Simulation summary

| compound | space group | case | method | remark | computed band-gap energy [eV] | measured |
|---|---|---|---|---|---|---|
| Na4SnSe4(001) surface | P-421c | 10.9 Å film | PBEsol+D3(BJ) | - | 1.7 | bulk Na4SnSe4 (tetragonal): band gap = 2.17 eV (single crystal) |
| Ti4IrCu(110) surface | P4/mmm | 4.2 Å film | HSE06 | - | 0.0 | - |
| MgCd2S3 | - | (10-10) film, about 10 Å thick ({211} on the underlying cubic axes), with Zn for the outermost Cd | HSE06 | - | 2.0 | - |
| α-GaF3(10-10) surface | - | 4.3 Å film | HSE06 | doubtful: the cells may differ in a second way, such as a distortion that only some of them made, so their differences needn't come from the stated change | 7.2 | bulk GaF3 (R-3c): band gap = 9.8 eV |
| CdSiPAs | I212121 | - | r2SCAN | - | 1.5 | - |
| ScS(11-20) surface | P63/mmc | 7.2 Å film | HSE06 | - | 0.0 | bulk ScS (Fm-3m): band gap = 0 eV (metallic, no gap) |
| BeSnSb2 | I-42d | - | HSE06 | - | 0.6 | - |
| Ti2Au | I4/mmm | (001) surface, 11.1 Å film | HSE06 | - | 0.0 | - |
| Y4Zn3Al | R-3m | - | LDA | - | 0.0 | - |
| Ag9Cu | P4/mmm | - | HSEsol | - | 0.0 | - |
| CoAsS | Pca21 | - | LDA | - | 0.9 | band gap = 0.5 eV (cobaltite) |
| Y4PdAg2Ga | R-3m | (10-10) surface, 7.2 Å film | HSE06 | - | 0.0 | - |
| ordered Al0.8Ga0.2P0.6As0.4(010) surface | Cm | 5.9 Å film | HSE06 | - | 1.0 | - |
| Pd5SnTe2 | I4/mmm | - | HSE06+D3(BJ) | - | 0.0 | - |
| PtPd5GeSi2 | Amm2 | (010) surface, 5.6 Å film | PBEsol+DMFT | - | 0.0 | - |
| AuBi | - | thin film exposing the (110) face, about 10 Å thick, with Pd for the outermost Au | PBEsol | - | 0.0 | - |